Calculated properties

formula  space group  case  theory  calculated lowest direct bandgap [eV]  lab value
PbCdTe2  R3m  sheet, 1 layer  PBE+D3(BJ)  0.981  -
3R-MoS2  -  -  DFT (r2SCAN)  1.898  -
Pb3S2Se  P-3m1  (11-20) slab, 8.4 Å thin film  BLYP  1.320  -
Li3As  Fm-3m  (110) slab, 10.8 Å thin film  PBE+D3(BJ)  0.986  -
m-HfO2  -  (010) slab, 7.8 Å thin film  PBE0@PBE  4.134  bulk HfO2 (monoclinic, P21/c): smallest direct gap = 5.61 eV (powder, 300 K, diffuse reflectance)
AlGaO3  R3m  -  PBE+D3(BJ)  1.942  AlGaO3 (alloy, R-3c): band gap = 6.45 eV (film, XPS energy-loss onset)
RhF3  R-3c  (11-20) surface, 4.9 Å film  BLYP  0.280  -
M-type TaLuO4  -  (010) slab, 5.4 Å thin film  HSE06@PBE  5.652  -